DFT results

Experiment gives unstrained As2S3 (P21/c) a volume of 23.14 Å³/atom (diffraction). With rev-vdW-DF2, we obtain for orpiment (As$_2$S$_3$) (-3.6% strain applied along the [001] axis) a volume of 22.6 Å3/atom.

Calculations on Ba2Mg4CoPt (space group Pm) with DFT (PBEsol) yield a N(E) within ~0.4 eV of E$_F$ of 0.761 states/eV per atom, a spin polarization P close to the Fermi level of -8.85 %, a highest spin magnetic moment among all atomic sites of 0.448 μB and a total energy with respect to the Amm2 configuration with 67% unlike-atom pairs of -0.878 meV/atom.

Calculations on Ta$_3$Ba$_4$NaO$_{12}$ (space group Im-3m, #229) with DFT (r2SCAN) yield a formation energy from the elements of -3.18 eV atom⁻¹.

With hybrid DFT (HSE06), we obtain for CrLi$_2$NaO$_4$ (space group I-42m, #121) (under 2.5 GPa pressure) a highest spin magnetic moment among all atomic sites of 0.982 μB.

Calculations on PbSi$_5$ (space group Fmm2, #42) (-1% strain applied along the [100] axis) with DFT (r2SCAN) yield a largest Si–ligand distance in the first coordination shell of 2.611 Å and a mean transverse normal strain of 0.284 %.

With DFT (r2SCAN), we obtain for NiSnBiSb (space group Pm) a N(E) within ~0.2 eV of E$_F$ of 0.506 states/eV per atom.

With vdW-DF, we obtain for ZnAl4As4Te (space group R3m) (remark: doubtful) an average electron effective mass of 0.37 m_e.

With DFT (r2SCAN), we obtain for K3LuH2F4 (space group C2/m) (remark: doubtful) an average electron effective mass of 1.57 m_e.